First-principles data

Ga2SeS (Pmn21), As substituting for Se (site 1 of 2), 1 in 8 by HSE06+D3(BJ) → theoretical widest gap near the Fermi level 1.330 eV, theoretical gap between filled and empty levels 0.000 eV
ordered PbSe0.5Te0.5 (Pmmn, #59) by r2SCAN+rVV10 → theoretical widest gap near the Fermi level 0.259 eV, theoretical gap between filled and empty levels 0.259 eV; vs lab value: PbSe0.5Te0.5 (alloy, Fm-3m): band gap = 0.3 eV (300 K, optical gap)
double perovskite Sr2AlTaO6 (Fm-3m, #225) by r2SCAN+D3(BJ) → theoretical widest gap near the Fermi level 4.198 eV, theoretical gap between filled and empty levels 4.198 eV
GaS (R-3m) by HSE06+D3(BJ) → theoretical widest gap near the Fermi level 2.246 eV, theoretical gap between filled and empty levels 2.246 eV; vs lab value: GaS (3-layer polytype, R-3m): band gap = 2.55 eV (film, room-temperature photoluminescence)
BSF (P21/m) by r2SCANh → theoretical widest gap near the Fermi level 4.004 eV, theoretical gap between filled and empty levels 4.004 eV
Rb2ReBr6 (Fm-3m), neutral Br vacancy, 36-atom cell by PBE0 (remark: not the ground state) → theoretical widest gap near the Fermi level 2.317 eV, theoretical gap between filled and empty levels 2.317 eV, net spin moment of the cell 13 μB, largest spin moment on one atom 2.852 μB
KAs4O6Br (P6/mmm, #191), neutral vacancy on the oxygen sublattice, 36-site supercell by r2SCAN+D3(BJ)-ATM → theoretical widest gap near the Fermi level 2.409 eV, theoretical gap between filled and empty levels 2.409 eV
CdFe2O4 (I4_1/amd, #141), neutral vacancy on the oxygen sublattice, 28-site supercell by CAM-B3LYP (remark: doubtful: the result may have an error that comes from the set-up or the analysis) → theoretical widest gap near the Fermi level 3.730 eV, theoretical gap between filled and empty levels 3.730 eV; vs lab value: CdFe2O4 (Fd-3m): band gap = 2.3 eV (n-type)
trirutile Ta2VO6, manganese incorporated on the vanadium sublattice, substitution level 1/4 by DFT-HSE06 (remark: not the ground state) → theoretical widest gap near the Fermi level 1.322 eV, theoretical gap between filled and empty levels 1.322 eV, net spin moment of the cell 14 μB, largest spin moment on one atom 4.557 μB
BaSrAl4O8 (Imm2, #44) by r2SCAN+D4 → theoretical widest gap near the Fermi level 5.133 eV, theoretical gap between filled and empty levels 5.133 eV
BaCuN (P4_2/mmc, #131), silver incorporated on the copper sublattice, substitution level 1/8 by DFT-HSE06 → theoretical widest gap near the Fermi level 0.276 eV, theoretical gap between filled and empty levels 0.276 eV
Cu2HgSiS4 (Pmn2_1, #31) by HSE03 → theoretical widest gap near the Fermi level 1.491 eV, theoretical gap between filled and empty levels 1.491 eV